Calculated properties

With optB88-vdW, we obtain for Li2ZnSiTe4 (I-42m) an energy of formation of -0.5 eV per atom.

Calculations on trigonal W2NbHfN4 (P3m1) with HSE06 yield a density of states within about 0.2 eV of the Fermi level of 0.378 states/eV per atom.

Calculations on CdCN2 (C2/m) with DD-RSH-CAM yield a calculated band gap of 4.4 eV.

With r²SCAN+SOC, we obtain for orthorhombic ZnBeSe2 (Pmc2_1) a calculated band gap of 2.9 eV.

With SOGGA, we obtain for orthorhombic InZnAgZr (Cmm2) a volume of 18 Å³ per atom.

With RPA@r²SCAN, we obtain for ScTaO4 (I-4m2) an energy of formation of -3.4 eV per atom.

With r2SCAN, we obtain for rhombohedral GaHf2O (R3m) a density of states within about 0.2 eV of the Fermi level of 0.680 states/eV per atom and a mean Fermi velocity of 2.797 10⁵ m/s.

Calculations on monoclinic WSr2O5 (C2/c) with HSE06 yield a calculated band gap of 3.8 eV. In experiments on WSr2O5 (Pna21), the band gap is 4.0 eV (powder, UV-vis diffuse reflectance).